| formula | symmetry | system | theory | remark | result | observed |
|---|---|---|---|---|---|---|
| Li3GaSiO5 | Pna21 | - | r2SCAN meta-GGA | - | electronic permittivity 2.77; ionic permittivity 3.47; refractive index 1.66; birefringence 0.029; reflectance below the gap 0.062; electronic polarisability 8.96 Å³ per formula unit | - |
| orthorhombic CuBSe2 | Pna21, orthorhombic | - | r2SCAN meta-GGA | - | elastic constant (C11) 170 GPa; elastic constant (C12) 66.6 GPa; elastic constant (C13) 46.2 GPa; elastic constant (C22) 173 GPa; elastic constant (C23) 46.6 GPa; elastic constant (C33) 208 GPa | - |
| monoclinic BaUTe4 | C2/m, monoclinic | at 600 kelvin | r2SCAN+rVV10 | - | cubic forces at classical thermal displacements percent of harmonic 28; four phonon percent of heat carrying phonons scattering 17; tunnelling percent of conductivity 25 | - |
| trigonal LaCr(PO4)2 | P-3, trigonal | at 300 kelvin | r2SCAN+U | - | lattice thermal conductivity (a) 2.7 W/(m K); lattice thermal conductivity (b) 2.7 W/(m K); lattice thermal conductivity (c) 2.3 W/(m K) | - |
| AgCrHfS4 | Cm | - | r2SCAN meta-GGA | - | rms displacement at 298 K (Hf, a) 0.107 Å; rms displacement at 298 K (Hf, b) 0.080 Å; rms displacement at 298 K (Hf, c) 0.098 Å; rms displacement at 298 K (S, a) 0.098 Å; rms displacement at 298 K (S, b) 0.086 Å; rms displacement at 298 K (S, c) 0.090 Å | - |
| orthorhombic PdPtS2 | Pmna, orthorhombic | at 300 kelvin | r2SCAN meta-GGA | - | cubic forces at classical thermal displacements percent of harmonic 15; four phonon percent of heat carrying phonons scattering 13; tunnelling percent of conductivity 0.00 | - |
| rhombohedral TlTmS2 | R-3m, rhombohedral | mobile electrons | r2SCAN with spin–orbit coupling | - | Seebeck coefficient at 300 K (doping 1e+18 per cm³) -592 μV/K; Seebeck coefficient at 300 K (doping 1e+19 per cm³) -394 μV/K; Seebeck coefficient at 300 K (doping 1e+20 per cm³) -203 μV/K; Seebeck coefficient at 300 K (doping 1e+21 per cm³) -59 μV/K | - |
| rhombohedral Li2TaNbO6 | R3, rhombohedral | - | r2SCAN meta-GGA | - | mean static permittivity 35.7; mean polar phonon 84 meV; mean phonon 47 meV | - |
| orthorhombic Cs2Mn3S4 | Ibam, orthorhombic | at 300 kelvin | r2SCAN+rVV10 | - | cubic forces at classical thermal displacements percent of harmonic 22; four phonon percent of heat carrying phonons scattering 9; tunnelling percent of conductivity 7 | - |
| M'-YTaO4 | P2/c, monoclinic | - | r2SCAN meta-GGA | - | mean linear thermal expansion at 300 K 8.3 ppm/K; mean linear thermal expansion from 300 to 1000 K 9.5 ppm/K; fully quasi harmonic thermal expansion at 300 K 8.9 ppm/K; mean Gruneisen parameter at 300 K 1.40; thermal pressure at 300 K 3.6 MPa/K; zero point swelling 0.66 % of volume | YTaO4 (C2/c): linear thermal expansion coefficient = 10 10⁻⁶/K (polycrystal, 298 to 1673 K, push-rod dilatometry) |
| tetragonal Hf3Si2 | P4/mbm, tetragonal | Si 2p, reference: silicon, in space group 227 | r2SCAN meta-GGA | - | binding energy from the Fermi level 98.19 eV; binding energy shift -0.60 eV; initial state part of the shift -0.34 eV; screening part of the shift -0.26 eV | - |
| orthorhombic LiBaGe2 | Pnma, orthorhombic | - | r2SCAN meta-GGA | - | plasma energy 2.9 eV; root mean square Fermi speed 0.64 ×10⁶ m/s; states of both spins at Fermi level 0.20 per eV per atom; electron phonon coupling lambda 0.22; transport electron phonon coupling 0.24; phonon energy below which half of the transport coupling lies 13 meV | - |
| C15 SrRh2 | - | - | r2SCAN meta-GGA | - | mean phonon frequency (Sr) 128 cm-1; mean phonon frequency (Rh) 118 cm-1 | - |
| triclinic CaAs3 | P-1, triclinic | mobile electrons | r2SCAN with spin–orbit coupling | The undoped crystal's own electrons and holes change the coefficient by 10 μV/K or more up to 10¹⁹ per cm³ at 300 K, up to 10²⁰ at 600 K and up to 10²⁰ at 900 K, and the second set's often at heavier doping and lower temperature too. Those values, of which some even have their sign reversed, hang on the overlap, and on giving electrons and holes the same relaxation time. r2SCAN can close a real gap | highest power factor over relaxation time (300 K) 6.6 ×10¹⁰ W/(m K² s); highest power factor over relaxation time (600 K) 23 ×10¹⁰ W/(m K² s); highest power factor over relaxation time (900 K) 45 ×10¹⁰ W/(m K² s) | - |
| orthorhombic BaZnCl4 | Pbcn, orthorhombic | free holes | HSE06 with spin–orbit coupling | - | highest power factor over relaxation time (300 K) 5.2 ×10¹⁰ W/(m K² s); highest power factor over relaxation time (600 K) 13 ×10¹⁰ W/(m K² s); highest power factor over relaxation time (900 K) 16 ×10¹⁰ W/(m K² s) | - |
| orthorhombic Sr2NdCu2GaO7 | Ima2, orthorhombic | - | r2SCAN meta-GGA | 4f levels left out | spontaneous polarisation 23.2 μC/cm²; switching barrier upper bound 44.8 meV/atom; polar well depth upper bound 44.8 meV/atom; ideal switching field upper bound 36.3 MV/cm; non-polar reference's energy above the crystal 44.8 meV/atom | - |
| hexagonal MgCo6Ge6 | P6/mmm, hexagonal | - | r2SCAN meta-GGA | has imaginary modes | most imaginary phonon frequency -101 cm-1; highest phonon frequency 372 cm-1 | - |
| rhombohedral Ag3AuSe2 | R32, rhombohedral | - | r2SCAN meta-GGA | - | largest shear thickness coupling k2 4.7 %; largest clamped film e31f 0.42 C/m²; largest harvesting figure 1.3 GPa | - |
| tetragonal SrPtGe3 | I4mm, tetragonal | - | r2SCAN meta-GGA | - | plasma energy 4.8 eV; root mean square Fermi speed 0.79 ×10⁶ m/s; states of both spins at Fermi level 0.29 per eV per atom; electron phonon coupling lambda 0.44; transport electron phonon coupling 0.43; phonon energy below which half of the transport coupling lies 15 meV | - |
| orthorhombic RhOF | Pmmn, orthorhombic | at 300 kelvin | r2SCAN+rVV10 | - | frequency below which heat is carried (50%) 125 cm-1; frequency below which heat is carried (90%) 218 cm-1 | - |
| BiInO3 | R3c | - | r2SCAN meta-GGA | signs depend on the cell's orientation | ions' part of the Pockels coefficient (r13) 9.37 pm/V; ions' part of the Pockels coefficient (r51) 9.26 pm/V; ions' part of the Pockels coefficient (r33) 8.86 pm/V; ions' part of the Pockels coefficient (r22) 5.15 pm/V | - |
| triclinic Ni2As2O7 | P1, triclinic | - | r2SCAN+U | - | nearest neighbours (As–O) 1.63 Å; nearest neighbours (Ni–O) 1.97 Å | - |
| IrPTe | Pbca | holes | HSE06 with spin–orbit coupling | - | highest power factor over relaxation time (300 K) 17 ×10¹⁰ W/(m K² s); highest power factor over relaxation time (600 K) 35 ×10¹⁰ W/(m K² s); highest power factor over relaxation time (900 K) 45 ×10¹⁰ W/(m K² s) | - |
| hexagonal LiBaSb | P63/mmc, hexagonal | - | r2SCAN+rVV10 | - | rms displacement along one axis at 0 K (Li) 0.096 Å; rms displacement along one axis at 0 K (Ba) 0.042 Å; rms displacement along one axis at 0 K (Sb) 0.042 Å | - |